First-principles data

Task: estimate the AM05 result for A15 Nb3Pb.
Answer: ΔEf 0.07 eV atom⁻¹
When it is measured, the formation enthalpy is -41.6 kJ/mol, or -0.1078 eV/atom (high-temperature direct synthesis calorimetry).

Q: What does r²SCAN0 give for zirconium trisulfide in P21/m?
A: The atomic volume is 21.5 Å3/atom.

Q: What does revTPSS give for CoCO3 in R-3c?
A: The atomic volume is 9.3 Å3/atom.
Measurements on it find a volume of 9.39 Å³/atom (diffraction).

Q: What does LAK give for o-Ni4B3?
A: The ΔEf is -0.19 eV atom⁻¹.
As measured, Ni4B3 (Pnma) has a formation enthalpy of -179.1 kJ/mol (orthorhombic, 298 K).